{"compound": "As₄Ba₁₁Se₅", "space_group": "P1", "method": "DFT-r2SCAN", "density [g/cm³]": 5.05, "E_coh per atom [eV/atom]": 4.14}
{"compound": "Cd3SnTe5", "space_group": "P1", "method": "DFT-HSE06", "calculated E_gap [eV]": 1.26}
{"compound": "MgO₄TiZn", "space_group": "P4₁22", "system": "(1 1 0) surface", "method": "DFT-r2SCAN", "surface energy per unit area [J/m^2]": 1.20}
{"compound": "As₂CaSi", "space_group": "I4̄2d", "method": "HSE06+D3", "calculated E_gap [eV]": 1.35}
{"compound": "Li2SiTe2Se", "space_group": "Cmc21", "method": "DFT-HSE06", "calculated E_gap [eV]": 2.17}
{"compound": "Ir₃O₁₄TaY₄", "space_group": "R3̄m", "method": "DFT-r2SCAN", "highest magnetic moment on any atom [μB]": 0.26, "μ0M [T]": 0.00, "ferromagnetic stabilization energy relative to the lowest competing magnetic order [meV per magnetic atom]": -7}
{"compound": "AlGa₂Mn₃", "space_group": "Cmmm", "system": "(1 3 1) surface", "method": "BEEF-vdW, on RPBE's structures", "BEEF-vdW hydrogen adsorption energy E_ads [eV]": -0.35, "BEEF-vdW sulfur adsorption energy E_ads [eV]": -1.84, "E_ads(H) − E_ads(S) (BEEF-vdW) [eV]": 1.49}
{"compound": "RhTcV₆", "space_group": "I4/mmm", "system": "(1 0 3) surface", "method": "DFT-r2SCAN", "surface energy per unit area [J/m^2]": 3.27}
{"compound": "As₃Ba₈K₄O₄Sb", "space_group": "Pm", "system": "(1 2 1) surface", "method": "r2SCAN+rVV10", "semi-local DFT ionization potential (IP) [eV]": 1.90, "semilocal EA [eV]": 1.01}
{"compound": "CaS₂Sn", "space_group": "R3̄m", "system": "neutral vacant sulfur site (VS)", "method": "HSE06+D3", "M_tot(with vacancy) − M_tot(pristine) [μB]": 0.00}
{"compound": "H₂NaP₃", "space_group": "Cc", "method": "DFT-HSE06", "calculated E_gap [eV]": 2.68}
{"compound": "BrFeN₇₀W₄", "space_group": "P1", "system": "(0 1 0) surface", "method": "r2SCAN+rVV10", "surface energy per unit area [J/m^2]": 0.10}
{"compound": "Na₄P₂S₆", "space_group": "C2/m", "method": "r2SCAN+rVV10", "E_f [eV/atom]": -1.01}
{"compound": "Tm2V2O7", "space_group": "Fd-3m", "method": "r2SCAN+U", "remark": "4f moments left out", "magnetic moment per atom [μB per atom]": 0.18}
{"compound": "Al₂AsO₈Sb", "space_group": "P2", "method": "DFT-HSE06", "calculated E_gap [eV]": 4.35}
{"compound": "AgCa₂Hg₂O₆Y", "space_group": "P2₁/m", "method": "DFT-r2SCAN", "density [g/cm³]": 6.30, "energy above the convex hull of competing phases [meV atom⁻¹]": 16, "E_coh per atom [eV/atom]": 4.52}
{"compound": "Mg8PtCd7Sn16P32", "space_group": "P-4", "system": "(100) surface", "method": "DFT-r2SCAN", "surface energy per unit area [J/m^2]": 0.77}
{"compound": "Ba₂H₂O₂Pb₄S₅", "space_group": "C2", "method": "vdW-DF3-opt2", "mean atomic volume [A^3/atom]": 22.8}
{"compound": "AgSe₅Ta₃₅Te₅", "space_group": "P2", "method": "r2SCAN+rVV10", "G-modulus [GPa]": 26, "Young's modulus of elasticity [GPa]": 72}
{"compound": "Sr3GaN3", "space_group": "P21/c", "method": "r2SCAN+rVV10", "bulk modulus K [GPa]": 87}
{"compound": "clinopyroxene GeMgO₃", "space_group": "C2/c", "lab value": "GeMgO3 (Pbca): optical gap 5.68 eV (polycrystal, 295 K, diffuse reflectance)", "method": "DFT-HSE06", "calculated direct band gap [eV]": 4.69}
{"compound": "P₄TiV", "space_group": "Cm", "method": "DFT-r2SCAN", "mean atomic volume [A^3/atom]": 14.5}
{"compound": "Ti2BP", "space_group": "P63/mmc", "system": "(10-12) surface", "method": "DFT-r2SCAN", "surface energy per unit area [J/m^2]": 1.92}
{"compound": "scheelite-type O₄ScV", "space_group": "I4₁/a", "lab value": "O4ScV (I41/amd): volume 11.72 Å³/atom (diffraction)", "method": "r2SCAN+U", "mean atomic volume [A^3/atom]": 10.4}
{"compound": "Cs₂GaInS₃Te", "space_group": "C2/c", "method": "r2SCAN+rVV10", "density [g/cm³]": 4.24, "energy above the convex hull of competing phases [meV atom⁻¹]": 15, "E_coh per atom [eV/atom]": 3.53}
{"compound": "BiMo₈Tc", "space_group": "Cmcm", "system": "spin-unpolarized", "method": "r2SCAN+rVV10", "mean atomic volume [A^3/atom]": 16.9}
{"compound": "Ba₄₀Bi₁₆O₁₅Ru", "space_group": "I4mm", "method": "r2SCAN+rVV10", "E_f [eV/atom]": -1.81}
{"compound": "LiSc8(NH)(NH2)3F20", "space_group": "P1", "method": "DFT-r2SCAN", "mean atomic volume [A^3/atom]": 12.1}
{"compound": "F₇Ge₂NbO", "space_group": "P2₁", "system": "(1 0 0) surface", "method": "r2SCAN+rVV10", "surface energy per unit area [J/m^2]": 0.27}
{"compound": "Pd₂₇Rh₃Y₁₀", "space_group": "I4/m", "method": "DFT-r2SCAN", "bulk modulus K [GPa]": 140}
{"compound": "B₂TaW", "space_group": "Pmmn", "method": "DFT-r2SCAN", "G-modulus [GPa]": 218, "Young's modulus of elasticity [GPa]": 536}
{"compound": "LiMg2InO4", "space_group": "I4/mmm", "method": "G0W0 with the Bethe-Salpeter equation (from r2SCAN)", "remark": "estimated for the indirect exciton, with the direct one at 5.59 eV", "calculated optical energy gap from BSE on top of G0W0 [eV]": 4.81}